First-principles data

1. ordered Ga0.125Al0.875As (space group Pmm2, #25): r2SCAN meta-GGA theoretical VBM–CBM gap 1.79 eV
2. Ge2H6Zn (space group P21/c, #14): HSE06+BSE refractive index at λ = 589 nm from the Bethe–Salpeter equation 2.583
3. Ga6NP4As (space group P3m1, #156), pressure: 2.5 GPa: optPBE-vdW mean atomic volume 19.4 Å^3/atom
4. KAg3HfTe4 (space group P-43m, #215): r2SCAN meta-GGA ΔE_f -0.60 eV/atom
5. Nb8Re (space group I4/mmm, #139), pressure: 12 GPa: PBEsol+DMFT theoretical VBM–CBM gap 0.00 eV
6. PdPt2AgO6 (space group Cmmm), +1.6% biaxial strain in the (001) plane: r2SCAN meta-GGA a-axis lattice constant 7.345 Å, lattice parameter b 10.51 Å, c lattice constant 3.088 Å, crystal density 9.762 g/cm3, mean NN distance 2.052 Å, shortest Ag–neighbor distance in the first coordination shell 2.334 Å
7. TaO2 (tantalum dioxide) (space group I41/a, #88), applied [110]–[001] shear of +1.5%: r2SCAN meta-GGA theoretical E_g (direct) 0.854 eV [experiment: TaO2 (P42/mnm): band gap = 0.3 eV (film, spectroscopic ellipsometry)]
8. Ru2Ni3Al3Si2 (space group Amm2, #38), +1% biaxial strain parallel to (001): PBEsol+DMFT maximum PM-phase persistent d-shell moment 0.045 Bohr magnetons, largest unscreened (instantaneous) d-shell local moment 1.377 Bohr magnetons, QP mass enhancement 1.127
9. PbVNO2 (space group P4/mmm, #123): DFT (PBEsol) (remark: without LO-TO splitting) highest Γ-point phonon frequency 534 1/cm
10. Pb3Zn5S6Te2 (space group P3m1, #156), at the lattice parameters of Cd3Zn5S6Te2: HISS+SOC theoretical E_g (direct) 1.485 eV
11. Fe3Pt4Si (space group I4/mmm, #139): PBEsol+DMFT maximum PM-phase persistent d-shell moment 2.604 Bohr magnetons, largest unscreened (instantaneous) d-shell local moment 2.819 Bohr magnetons
12. TaVP2O10 (space group P4mm, #99), pressure: 2 GPa: r2SCAN meta-GGA lowest photon energy hν with α ≥ 10 μm⁻¹ 2.462 eV, 589 nm reflectivity 18.43 %, real refractive index (589 nm) 2.499, imaginary refractive index (589 nm) 0.106, real refractive index (193 nm) 1.901, imaginary refractive index (193 nm) 1.169
13. MnFeCo3Ni3 (space group Cmmm, #65): MEAM (force field) polycrystalline shear modulus in the Voigt-Reuss-Hill approximation 81.74 GPa, polycrystalline Young's modulus (Hill) 215.7 GPa, max. Γ phonon freq. (computed cell) 302.1 1/cm, energy relative to the C2/m ordering -5.809 meV/atom, Poisson's ratio (Hill) 0.320, longitudinal acoustic velocity (polycrystalline average) 6.004 km/s
14. MgSbS2I (space group C2/m, #12): PET-OMAD-S (machine-learned potential) ΔE_f -0.82 eV/atom
15. POCl3 (space group Pmn21, #31), pressure: 3 GPa: HSE06+D3 a-axis lattice constant 8.988 Å, lattice parameter b 5.604 Å, c lattice constant 4.573 Å, crystal density 2.211 g/cm3, mean NN distance 1.760 Å, shortest P–neighbor distance in the first coordination shell 1.452 Å
16. In2GaSb3 (space group C2/m, #12), ordered Immm structure: r2SCAN meta-GGA (remark: doubtful: the k-mesh, or the interpolation on it, may be too coarse) a-axis lattice constant 7.234 Å, lattice parameter b 12.69 Å, c lattice constant 4.219 Å